DFT results

compound	symmetry	system	theory	remark	result	experiment
Cu3Te2	P4mm	-	r2SCAN	-	atomic volume 19.6 Å3/atom	-
Bi₂Sb₄Te₉	-	two-dimensional crystal	HSEsol	-	E_vac − E_CBM 4.23 eV	-
α-V₂O₅	Pmmn	(100) biaxial strain, ε = +1.5%	PBE	-	theoretical E_gap 1.95 eV	unstrained V2O5 (Pmmn): band gap = 2.2 eV (indirect)
Ca₃Mn₂O₇	Cmcm	(001) biaxial strain, ε = -3.6%	MACE-MPA-0 (machine-learned potential)	-	ΔE vs. the undeformed cell 28.16 meV per atom; ⟨σ∥⟩ (tension positive) -11.45 GPa	-
body-centered cubic V	-	P = 7.5 GPa	EAM (force field)	-	atomic volume 13.4 Å3/atom	V (Im-3m) at ambient pressure: volume = 13.89 Å³/atom (diffraction)
4H-SiC	-	-	r2SCAN+D3(BJ)	-	atomic volume 10.2 Å3/atom	SiC (R3m): volume = 10.33 Å³/atom (diffraction)
SnGe₂O₆	C2/c	(001) biaxial strain, ε = -0.5%	PET-MAD-S 1.6 (machine-learned potential)	-	ΔE vs. the undeformed cell 0.335 meV per atom; ⟨σ∥⟩ (tension positive) -0.856 GPa	-
willemite-II Si3N4	I-43d	-	PBE+D3(BJ)	doubtful: it includes the strain energy of another functional's geometry	formation energy from the elements -1.14 eV per atom	Si3N4 (phase not stated): formation enthalpy = -787.8 kJ/mol (298.15 K)
Bi2Te2S	-	sheet	PBE0@PBE	-	ionization energy 6.22 eV	-
HfO2	C2/m	-	r2SCAN	-	lattice parameter along the a axis 13.08 Å; lattice parameter b 3.950 Å; c 6.961 Å; ρ 8.137 g/cm^3; mean distance to the closest neighbouring atom 1.984 Å; β angle of the conventional unit cell 107.1 deg	HfO2 (phase not stated): density = 10.01 g/cm³
ordered Sn₀.₅Ge₀.₅O₂	P2/c	-	GW (G₀W₀@PBE)	-	theoretical direct gap Eg,dir 3.373 eV	-
hexagonal GdCu₅	-	+1% uniaxial strain parallel to [112̄0]	SevenNet-0 (machine-learned potential)	-	atomic volume 15.2 Å3/atom	unstrained GdCu5 (P6/mmm): volume = 14.93 Å³/atom (diffraction)